Task: estimate the PBE result for CrBO3 (Pnma).
Answer: atomic volume 9 Å³/atom
Measurements on CrBO3 (R-3c) find a volume of 8.59 Å³/atom (diffraction).

Q: What does r2SCAN give for SrCa<sub>2</sub>H<sub>4</sub>Te (No. 123)?
A: The atomic volume is 18 Å³/atom.

Q: What does r2SCAN+U give for rhombohedral Co₂MnWO₆ (R3)?
A: The atomic volume is 11 Å³/atom.

Q: What does r2SCAN give for Ba3(ClO4)2Cl4 (Imm2)?
A: The atomic volume is 20 Å³/atom.

Q: What does r2SCAN+rVV10 give for Mg<sub>3</sub>MnTe<sub>4</sub> (No. 6)?
A: The atomic volume is 33 Å³/atom.

Q: What does r2SCAN+rVV10 give for LiTaNbO<sub>5</sub>(OH) (No. 1)?
A: The atomic volume is 11 Å³/atom.

Q: What does PBE+U give for Pb<sub>2</sub>Fe<sub>2</sub>O<sub>5</sub> (No. 119)?
A: The atomic volume is 17 Å³/atom.

Q: What does r2SCAN give for Ag3ReO5 (P-3)?
A: The atomic volume is 16 Å³/atom.

Q: What does r2SCAN+U give for inverse spinel CoFe<sub>2</sub>O<sub>4</sub> (No. 74)?
A: The atomic volume is 11 Å³/atom.

Task: estimate the r2SCAN result for Co<sub>3</sub>RuSb<sub>8</sub> (No. 10).
Answer: atomic volume 20 Å³/atom

Q: What does r2SCAN give for PtIn (No. 194)?
A: The atomic volume is 20 Å³/atom.

Task: estimate the r2SCAN+rVV10 result for Sc(OH)<sub>2</sub>Br (No. 54).
Answer: atomic volume 14 Å³/atom

Q: What does r2SCAN+rVV10 give for Cd<sub>8</sub>Mn<sub>5</sub>I<sub>26</sub> (No. 2)?
A: The atomic volume is 36 Å³/atom.

Q: What does r2SCAN give for LiIrIn<sub>4</sub> (No. 67)?
A: The atomic volume is 22 Å³/atom.

Task: estimate the r2SCAN result for RhCuZn2 (P4/mmm).
Answer: atomic volume 13 Å³/atom

Task: estimate the r2SCAN+D3 result for HP<sub>2</sub>O<sub>2</sub>F<sub>3</sub> (No. 2).
Answer: atomic volume 14 Å³/atom

Task: estimate the PBE result for KFeCl3 (Pnma).
Answer: atomic volume 25 Å³/atom
As measured, it has a volume of 23.70 Å³/atom (diffraction).

Task: estimate the r2SCAN result for Ti<sub>2</sub>NbN<sub>2</sub> (No. 71).
Answer: atomic volume 12 Å³/atom

Q: What does r2SCAN give for Ni<sub>9</sub>Zn<sub>7</sub>B<sub>4</sub> (No. 6)?
A: The atomic volume is 11 Å³/atom.

Q: What does r2SCAN+rVV10 give for RbRuF<sub>6</sub> (No. 148)?
A: The atomic volume is 15 Å³/atom.

Task: estimate the r2SCAN result for C15 Laves phase BaPd2 (Fd-3m).
Answer: atomic volume 21 Å³/atom

Q: What does r2SCAN give for Nb2PdB6 (P6/mmm)?
A: The atomic volume is 9 Å³/atom.

Task: estimate the r2SCAN result for KNaCoFe<sub>2</sub>O<sub>5</sub> (No. 4).
Answer: atomic volume 14 Å³/atom

Task: estimate the PBE result for Na<sub>5</sub>Co<sub>3</sub>H<sub>12</sub> (No. 229).
Answer: atomic volume 9 Å³/atom